Computed values

(0001) NiPd3Sb8 surface [R-3], 7.4 Å thick
functional: HSE
remark: doubtful: it includes the strain energy of another functional's geometry
surface energy: 0.9 J/m2

(001) ordered Ge0.5Si0.5O2 surface [P-42_1m], 5.6 Å thick
functional: DFT-LDA
remark: doubtful: it includes the strain energy of another functional's geometry
surface energy: 1.7 J/m2

Al5Co2Ni2Pt [P4mm], neutral antisite platinum on the cobalt sublattice (site 2 of 2), periodic cell with 40 atoms
functional: GGA-PBEsol
density of electronic states g(E) within roughly 0.4 eV on either side of the Fermi level: 0.456 states/eV per atom
spin polarisation in the vicinity of the Fermi level: 2.35 %
largest on-site spin moment: 0.245 Bohr magnetons

Ga2LaRh3 [P6/mmm]
functional: r2SCAN+SOC
density of electronic states g(E) within roughly 0.4 eV on either side of the Fermi level: 0.484 states/eV per atom

V2Pt3Zn [P4/mmm], (110) surface, 5.8 Å film
functional: r²SCAN
work function: 4.9 eV

Hg3ZnS4 [Cm], (010) surface, 6.1 Å film
functional: HISS+SOC
IP: 6.5 eV

ordered MoSe1.25Te0.75 [P1], iodine dopant on a tellurium site (site 1 of 3), on 1 of 6 sublattice sites
functional: r2SCAN+D3(BJ)
substitution energy: 0.9 eV

AuGeY [Cmc2_1]
functional: r²SCAN
a: 4.421 angstrom
unit-cell edge length b: 7.659 angstrom
unit-cell parameter c: 7.417 angstrom
density: 9.482 g/cm^3
average nearest-neighbor distance: 2.737 angstrom
average distance from Ge to its 3 nearest neighbors: 2.613 angstrom

Mg4Te3Se [Pm-3m]
functional: DFT-LDA
strong optical absorption onset E_onset at 10 μm⁻¹: 2.575 eV
power reflection coefficient at 589 nm: 32.04 %
real part of the complex refractive index at 589 nm: 3.607
589 nm extinction coefficient: 0.068
real part of the complex refractive index at 193 nm: 1.401
193 nm extinction coefficient: 2.691

ordered SnS1.2Se0.8 [P-3m1], neutral native sulfur interstitial, periodic cell with 45 atoms
functional: r2SCAN+D3(BJ)
computed largest E_g near the Fermi energy: 0.472 eV
computed electronic gap between occupied and empty levels: 0.472 eV
experiment: undoped SnS1.2Se0.8 (alloy, P-3m1): band gap = 1.71 eV (300 K, piezoreflectance)

IrO3 [R-3c], (11-20) surface, 12.0 Å film
functional: r2SCAN+D3(BJ)-ATM
surface energy: 1.1 J/m2

HfScZr2 [Pnma]
functional: PET-OMAD-S (machine-learned potential)
E_f: 0.0 eV/atom